Simulation summary

Task: estimate the rev-vdW-DF2 result for Pb₂K₂PSb (P3m1, trigonal) (remark: without LO-TO splitting).
Answer: top zone-centre optical mode 232 cm^-1

Q: What does DFT (PBEsol) give for CsCl-type ZnY (remark: without LO-TO splitting)?
A: The top zone-centre optical mode is 150 cm^-1.

Task: estimate the DFT (PBE) result for a sheet of Cd2AsI (on the lattice of Cd2AsBr) (remark: without LO-TO splitting).
Answer: top zone-centre optical mode 209 cm^-1

Q: What does PET-MAD-S 1.6 (machine-learned potential) give for hafnium monosilicide (Cmmm, orthorhombic) (remark: doubtful: it relaxed to a cell whose proportions differ from the given one's by over 8%; without LO-TO splitting)?
A: The top zone-centre optical mode is 313 cm^-1.

Q: What does PET-OMat-S (machine-learned potential) give for GeSi4C5 (I-4m2) (remark: without LO-TO splitting)?
A: The top zone-centre optical mode is 892 cm^-1.

Task: estimate the PET-OMat-S (machine-learned potential) result for SnCoAu₂ (P6̄m2, hexagonal) (remark: not the ground state; doubtful: it relaxed to a cell whose proportions differ from the given one's by over 8%; without LO-TO splitting).
Answer: top zone-centre optical mode 158 cm^-1

Q: What does MACE-MPA-0 (machine-learned potential) give for Al₂Ga₃InN₆ (P4̄m2, tetragonal) (remark: without LO-TO splitting)?
A: The top zone-centre optical mode is 759 cm^-1.

Q: What does Stillinger-Weber (force field) give for Hg₂STe (P4̄m2, tetragonal) (on the lattice of Cd2STe) (remark: without LO-TO splitting)?
A: The top zone-centre optical mode is 332 cm^-1.

Task: estimate the DFT (PBEsol) result for Al₂NP (R3m, rhombohedral) (+3% biaxial strain in the (0001) plane, other dimensions held) (remark: without LO-TO splitting).
Answer: top zone-centre optical mode 621 cm^-1

Q: What does PET-OMat-S (machine-learned potential) give for AlInTa₄C₂ (P6̄m2, hexagonal) (remark: without LO-TO splitting)?
A: The top zone-centre optical mode is 662 cm^-1.

Task: estimate the rigid-ion Morse (force field) result for Ti₂CaBaO₆ (P4/mmm, tetragonal) (+1% biaxial strain in the (001) plane) (remark: without LO-TO splitting).
Answer: top zone-centre optical mode 768 cm^-1

Task: estimate the PET-MAD-S 1.6 (machine-learned potential) result for V₂In₄O₇ (P3̄m1, trigonal) (remark: without LO-TO splitting).
Answer: top zone-centre optical mode 870 cm^-1

Task: estimate the Tersoff (force field) result for ZB gallium arsenide (-2.4% biaxial strain in the (001) plane) (remark: without LO-TO splitting).
Answer: top zone-centre optical mode 367 cm^-1
In experiments on unstrained GaAs (F-43m), the highest zone-centre phonon is 269 cm⁻¹ (far-infrared ellipsometry).

Task: estimate the r2SCAN meta-GGA result for cubic perovskite KZnF3 (Pm-3m) (-2.4% uniaxial strain along [001], other dimensions held) (remark: without LO-TO splitting).
Answer: top zone-centre optical mode 496 cm^-1
Measurements on unstrained KZnF3 (cubic perovskite, Pm-3m) find a highest zone-centre phonon of 440 cm⁻¹ (highest of three infrared-active f1u modes, infrared absorption).

Q: What does DFT (PBE) give for Hf₂SiGe (Pmmm, orthorhombic) (remark: without LO-TO splitting)?
A: The top zone-centre optical mode is 305 cm^-1.

Task: estimate the EAM (force field) result for hcp gold (P6₃/mmc, hexagonal) (+1.8% shear strain between [1-100] and [0001]) (remark: without LO-TO splitting).
Answer: top zone-centre optical mode 114 cm^-1